formula; space group; case; theory; remark; result; measured
Li2TaNbO6; R3; Hf at the Nb position (HfNb), 1 in 4; DFT (PBE); -; largest spin moment on one atom 0.097 μB; -
GaAlAs2(11-20) slab; P3m1; 12.0 Å film; DFT (PBEsol); -; electron affinity 4.1 eV; -
Y2AlN3; R3; neutral N-site vacancy (VN) (next to 1 Al and 3 Y), 24-atom cell; DFT (PBEsol); -; "mean outward shift of the defect site's first shell of neighbours -0.035 Å; largest shift of a host atom 0.106 Å"; -
CsMn2P2; I4/mmm; -; DFT (PBEsol); doubtful: the run may have ended in a false, metastable or unconverged electronic or spin state; "density of states within about 0.4 eV of the Fermi level 0.711 states/eV per atom; spin polarisation near the Fermi level -63.15 %; largest spin moment on one atom 1.674 μB"; ordered moment = 2.94 μB (for Mn, 3.5 K, neutron powder diffraction)
Zn4S3Te; Amm2; -; DFT (PBEsol); -; calculated band gap 0.7 eV; -
YCo2Ge2; I4/mmm; Si at the Ge position (SiGe), 1 in 10; rev-vdW-DF2; -; density of states within about 0.4 eV of the Fermi level 0.638 states/eV per atom; -
MoSeTe; P-6m2; Bi at the Mo position (BiMo) (next to 6 Se), 1 in 8; HSEsol; doubtful; "net spin moment of the cell 0.500 μB; largest spin moment on one atom 0.142 μB"; -
W2MoSi6; C2/m; (001) surface, 8.9 Å film; DFT (r2SCAN); -; density of states within about 0.2 eV of the Fermi level 0.413 states/eV per atom; -